Calculated properties

PBEsol run on hexagonal titanium mononitride (P6₃/mmc, #194), [112̄0] axis strained uniaxially by +1% finished: theoretical E_g = 0.00 eV [experiment: unstrained TiN (rock-salt (B1), Fm-3m): band gap 0 eV (a metal, no gap)]
HSE06@PBE run on W2Se3Te (P3m1), -1% uniaxial strain along [11-20] finished: theoretical E_g = 1.26 eV
PBEsol run on trigonal sodium aluminum molybdate (P3̄m1, #164), at 1.5 GPa finished: theoretical E_g = 3.86 eV [experiment: NaAlMo2O8 (monoclinic, C2/c) at ambient pressure: optical gap 4.5 eV (ceramic, diffuse reflectance)]
PBE0@PBE run on fluorite-type strontium chloride finished: theoretical E_g = 7.46 eV [experiment: band gap 7.5 eV (Cl K and L2)]
HSE06@PBE run on trigonal Ge₂SbTe₅Y (P3m1, #156), under biaxial strain of +1.5% in the (0001) plane finished: theoretical E_g = 0.71 eV
PBEsol run on cuprite-type silver(I) oxide, under biaxial strain of -0.8% in the (001) plane finished: theoretical E_g = 0.00 eV [experiment: unstrained Ag2O (Pn-3m): band gap 1.2 eV (approximate value)]
PBE run on Ga₃In₃S₂Se₄, 2D sheet finished: theoretical E_g = 1.97 eV
PBEsol run on zinc-blende lead(II) selenide finished: theoretical E_g = 0.46 eV [experiment: PbSe (Fm-3m): band gap 0.28 eV (300 K, direct)]